Simulation summary

forsterite (Mg<sub>2</sub>SiO<sub>4</sub>), single point on the r2SCAN geometry; HSE06; calculated electronic band gap: 6.69 eV; vs experimental value: band gap 8.4 eV (forsterite, single crystal)
monoclinic thallium telluride (Tl<sub>2</sub>Te) [C2/c]; HSE06+D3; average volume per atom: 31.2 Å^3/atom; vs experimental value: volume 32.68 Å³/atom (293 K, diffraction)